1. monoclinic Ge$_{4}$O$_{3}$Se$_{5}$ [P2]: r2SCAN atomic volume 23.5 Å3/atom
2. Sn17Ge2 [P1], no spin: r2SCAN atomic volume 35.7 Å3/atom
3. orthorhombic NdLuF$_{6}$ [Pmc2$_{1}$]: r2SCAN atomic volume 12.5 Å3/atom
4. rhombohedral ScSiSe$_{3}$ [R$\bar{3}$]: r2SCAN atomic volume 25.5 Å3/atom
5. hexagonal ZrTc$_{2}$ [P6$_{3}$/mmc]: r2SCAN atomic volume 17.0 Å3/atom [measured: volume 17.01 Å³/atom (diffraction)]
6. hexagonal Ta$_{2}$PbC [P6$_{3}$/mmc]: r2SCAN atomic volume 16.5 Å3/atom
7. rhombohedral Al$_{5}$BiSb$_{4}$ [R3m]: HSE06+D3 atomic volume 28.6 Å3/atom
8. Ba3Ga2N4 [Pnna]: r2SCAN atomic volume 18.2 Å3/atom [measured: volume 18.23 Å³/atom (diffraction)]
9. monoclinic Mg$_{4}$HfSn(CN$_{2}$)$_{2}$N$_{4}$ [P2/m]: PBEsol atomic volume 10.9 Å3/atom
10. orthorhombic Ca$_{2}$HgSb$_{2}$ [Cmc2$_{1}$]: r2SCAN+rVV10 atomic volume 29.0 Å3/atom
11. hexagonal FeBe$_{2}$ [P$\bar{6}$2m], non-spin-polarized: r2SCAN atomic volume 8.7 Å3/atom [measured: FeBe2 (P63/mmc): volume 8.84 Å³/atom (diffraction)]
12. cubic ScTc [Pm$\bar{3}$m]: r2SCAN atomic volume 16.9 Å3/atom
13. tetragonal TiTa$_{2}$O$_{6}$ [P4$_{2}$/mnm]: r2SCAN+U atomic volume 11.8 Å3/atom
14. monoclinic YNbO$_{4}$: HSE06 atomic volume 12.2 Å3/atom [measured: volume 12.22 Å³/atom (diffraction)]
15. orthorhombic ScCuBe$_{4}$ [Cmmm]: PBEsol atomic volume 10.8 Å3/atom
16. MgAl2SiN4 [P21]: r2SCAN+rVV10 atomic volume 10.4 Å3/atom
17. orthorhombic Ta$_{2}$W$_{2}$Mo$_{2}$C$_{3}$N$_{3}$ [Imm2]: r2SCAN atomic volume 10.5 Å3/atom
18. rhombohedral Bi$_{12}$PtIr$_{15}$Sb$_{5}$S$_{15}$ [R3]: r2SCAN+rVV10 atomic volume 19.5 Å3/atom
19. rhombohedral ZnBe$_{4}$Te$_{5}$ [R3m]: r2SCAN+rVV10 atomic volume 23.5 Å3/atom
20. Ti5Be2B8 [Cmmm]: r2SCAN atomic volume 9.0 Å3/atom
21. Bi2Sn3Te6 [C2/m]: r2SCAN+rVV10 atomic volume 33.9 Å3/atom
22. tetragonal Pd$_{2}$InSb [P4/mmm]: PBEsol atomic volume 18.1 Å3/atom
23. ScAl3O6 [Pbcn]: r2SCAN atomic volume 11.0 Å3/atom
24. tetragonal BaCu$_{2}$O$_{4}$ [P4/mnc]: HSE06 atomic volume 15.8 Å3/atom
25. monoclinic GaH$_{2}$P$_{3}$O$_{10}$·2H$_{2}$O [P2/c]: HSE06+D3 atomic volume 10.3 Å3/atom
26. orthorhombic CuGaS$_{2}$ [Pca2$_{1}$]: r2SCAN atomic volume 18.6 Å3/atom [measured: CuGaS2 (I-42d): volume 18.72 Å³/atom (diffraction)]
27. Ta2ReB2 [P4/mbm]: r2SCAN atomic volume 11.9 Å3/atom
28. orthorhombic Ag$_{3}$Sn: r2SCAN+rVV10 atomic volume 18.4 Å3/atom [measured: volume 18.49 Å³/atom (diffraction)]
29. tetragonal CaPbSe$_{2}$ [I4$_{1}$/amd]: r2SCAN+rVV10 atomic volume 27.5 Å3/atom
30. ZnInAlS4 [Imma]: r2SCAN+rVV10 atomic volume 19.5 Å3/atom
31. Li3MnAl3O8 [R-3m]: r2SCANh atomic volume 8.6 Å3/atom
32. Na2Hf3S6 [C2/m]: r2SCAN atomic volume 21.1 Å3/atom